crystal & symmetry & system & theory & volume per atom [Å3/atom] & experiment \\
\hline
beta-BiI & - & -0.5% biaxial strain in the (100) plane & r2SCAN+D3(BJ) & 40.6 & unstrained BiI (C2/m): volume 39.78 Å³/atom (diffraction) \\
CuInGeSe4 & I-4 & -1% biaxial strain in the (001) plane & DFT (r2SCAN) & 25.5 & - \\